First-principles data

| Formula | Symmetry | Theory | Result | expt. |
|---|---|---|---|---|
| LiHgAl3Si3O12 | P-1 | hybrid DFT (HSE06) | calculated smallest direct gap 4.31 eV | - |
| Rb₄KCuO₃ | Immm | r2SCAN+rVV10 | calculated smallest direct gap 1.52 eV | - |
| cubic trihafnium tetranitride | - | r2SCANh | calculated smallest direct gap 1.96 eV; calculated band gap with SOC 1.85 eV; calculated density 13.06 g cm⁻³; energy relative to competing phases 87 meV/atom | band gap = 1.8 eV (cubic (c-Hf3N4)), band gap = 2.05 eV (soft X-ray absorption and emission spectroscopy), density = 13.06 g/cm³ (cubic (c-Hf3N4)) |
| CaPdO2 | P4/mmm | hybrid DFT (HSE06) | calculated smallest direct gap 1.46 eV | - |
| Mo2Te3Se | Cmce | hybrid DFT (HSE06) | calculated smallest direct gap 1.31 eV; calculated band gap with SOC 1.18 eV | - |
| brannerite-type thorium titanate | - | hybrid DFT (HSE06) | calculated smallest direct gap 4.95 eV | - |
| barium indium niobate (Ba₂InNbO₆) | Fm3̄m | hybrid DFT (HSE06) | calculated smallest direct gap 5.17 eV; calculated band gap with SOC 5.12 eV | - |
| Al3H4F5 | C2/c | hybrid DFT (HSE06) | calculated smallest direct gap 6.14 eV | - |